## gray tin (elemental tin), at 1.5 GPa
DFT (LDA) results
remark: without LO-TO splitting
highest zone-center phonon frequency: 195 cm-1
expt.: Sn (alpha (diamond cubic), Fd-3m): highest zone-centre phonon = 196.7 cm⁻¹ (film, 300 K, Raman mapping)

## fluorite titanium(IV) oxide
revPBE results
remark: doubtful: it includes the strain energy of another functional's geometry
energy relative to the anatase structure: 335.6 meV/atom

## Ta2NbCrN4 [P3m1], +2.4% biaxial strain in the (0001) plane
DFT (PBE) results
remark: doubtful
volume: 12.7 Å³/atom

## Mg5Zn2O7 [C2/m, #12]
DFT (r2SCAN) results
theoretical smallest direct gap: 4.477 eV

## MgB2ZrO6 [R-3, #148], -2.25% biaxial strain in the (0001) plane
DFT (PBE) results
volume: 10.0 Å³/atom

## Ca2BiTaO6 [I4/m, #87]
PET-OMat-S (machine-learned potential) results
volume: 14.4 Å³/atom

## BaHfGe2Cl [Cc, #9], -1.2% uniaxial strain along [100]
DFT (r2SCAN) results
theoretical band gap: 0.00 eV

## Cs4SeS4 [P-43m]
DFT (PBEsol) results
mean electron effective mass: 2.40 m_e

## Zn3STe2 [P-3m1, #164]
PET-OMAD-S (machine-learned potential) results
shear modulus (Hill average): 29.13 GPa
Young's modulus (Hill average): 76.88 GPa
elastic constant C11: 103.2 GPa
elastic constant C12: 52.61 GPa
elastic constant C13: 53.38 GPa
elastic constant C33: 114.5 GPa

## TiNi2Ag [Fm-3m, #225]
EAM (force field) results
volume: 14.5 Å³/atom

## ζ-Nb4C3, -1.5% uniaxial strain along [11-20]
MACE-MPA-0 (machine-learned potential) results
remark: doubtful: the cells may differ in a second way, such as a distortion that only some of them made, so their differences needn't come from the stated change
energy relative to the unstrained cell: 2.317 meV/atom
uniaxial stress, positive in tension: -4.871 GPa

## hexagonal diamond elemental silicon, +4.5% biaxial strain in the (0001) plane
EDIP (force field) results
lowest optical phonon at the zone centre (negative if imaginary): 170.6 cm⁻¹